Simulation summary

SevenNet-l3i5 (machine-learned potential) predicts that Ge₂MgO₆Zn [R3] (fixed MgZnSn₂O₆ cell) has a G_VRH of 37.36 GPa, a VRH-averaged elastic modulus E of 89.66 GPa, an elastic stiffness c11 of 178.4 GPa, an elastic stiffness c12 of 81.18 GPa, an elastic stiffness c13 of -4.34 GPa and an elastic stiffness c33 of 56.57 GPa.
r2SCAN meta-GGA gives SbVBr8 [P2] (remark: doubtful: it includes the strain energy of another functional's geometry) an E_form of -0.9 eV atom⁻¹.
DFT (PBE) predicts that tungsten rhenium selenide (WReSe₄) [P-6m2] (external pressure of 2 GPa) has a DOS near EF (about ±0.2 eV) of 0.510 states/eV per atom.
PBE+D3(BJ) gives hafnium zirconium sulfide (Hf₂ZrS₆) [C2/m] ((001) biaxial strain, ε∥ = -4.5%, ε⊥ = 0) an energy relative to the unstrained structure of 35.18 meV atom⁻¹ and an avg. in-plane stress (+ = tension) of -6.572 GPa.
rev-vdW-DF2 predicts that tin germanide (SnGe) [F-43m] (remark: doubtful) has a DOS near EF (about ±0.2 eV) of 0.059 states/eV per atom.
PET-OMat-S (machine-learned potential) predicts that silver gold nitride (AgAu₂N) [P4/mmm] ((001) in-plane biaxial strain of -0.5%) has an average volume per atom of 20 Å³ per atom.
As measured, ZrO2 (P42/nmc) has a highest zone-centre phonon of 648 cm⁻¹ (tetragonal, powder, Raman spectroscopy). DFT (PBE) gives t-zirconium dioxide (remark: without LO-TO splitting) a highest optical phonon frequency at Γ of 620 cm⁻¹.
DFT (PBEsol) gives delafossite CoO₂Pd (+2.4% uniaxial strain parallel to [11-20]) an energy relative to the unstrained structure of 4.195 meV atom⁻¹ and a tension-positive uniaxial stress of 5.438 GPa.
DFT (PBEsol) predicts that GaNO₄ [I-4] has an average volume per atom of 11 Å³ per atom.
rev-vdW-DF2 predicts that PtTe [R-3m] (+1.5% biaxial strain in the (0001) plane, other dimensions held) has a DOS near EF (about ±0.2 eV) of 0.492 states/eV per atom, a mean magnitude of the group velocity on the Fermi surface of 7.515 10⁵ m/s, an energy relative to the unstrained structure of 6.567 meV atom⁻¹ and an avg. in-plane stress (+ = tension) of 2.911 GPa.
SevenNet-l3i5 (machine-learned potential) gives barium zirconium titanium oxide (Ba₂ZrTiO₆) [P4/mmm] (-1.6% uniaxial strain parallel to [110]) an energy relative to the unstrained structure of 2.700 meV atom⁻¹ and a tension-positive uniaxial stress of -3.783 GPa.
AM05 gives lanthanum titanium aluminum carbide (La₃Ti₃Al₂C₂) [P4mm] (remark: doubtful: it includes the strain energy of another functional's geometry) an E_form of -0.2 eV atom⁻¹.